When Li$_2$AgBr$_3$(010) surface in C2/m (thickness t = 18.0 Å) is calculated with PBE0@PBE, the electron affinity (EA) is 2.63 eV. When BaS2 in C2/c is calculated with r²SCAN, the volume per atom is 29.8 Å³/atom. In experiments on it, the volume is 29.04 Å³/atom (diffraction). We ran GGA-PBEsol on $\mathrm{V_{Sb}}^{×}$ in K$_2$SbNbO$_6$ in Pmm2 (calculated in a cell of 40 atoms) and found that its mean outward displacement of first-shell atoms from the defect site is 0.102 angstrom and its displacement d$_{max}$ of the most displaced host atom is 0.138 angstrom. When wurtzite CdS(10$\bar{1}$0) surface in P6$_3$mc (thickness t = 3.6 Å) is calculated with GLLB-SC, the calculated bandgap energy is 3.65 eV. Experimentally, bulk CdS (greenockite, P63mc) has a band gap of 2.4 eV. We ran GGA-PBE on SnGeSi in P3m1 and found that its calculated energy separation between the highest filled and lowest empty states is 0.000 eV. When $\mathrm{Al_{Y}}^{×}$ (site 1 of 2) in Y$_2$ScAlN$_4$ in P2/m (32-atom cell, chemical potentials of the pure elements) is calculated with GGA-PBE, the E$_f$ is 1.64 eV. We ran PBE+D3(BJ) on Al$_5$P$_4$As(100) surface in I$\bar{4}$ (thickness t = 13.1 Å) and found that its VBM depth below vacuum is 5.08 eV. When a sheet of W2MoS5Te in Cm (1 layer) is calculated with GGA-PBE (remark: doubtful), the directionally averaged hole effective mass (harmonic mean) is 0.528 m₀.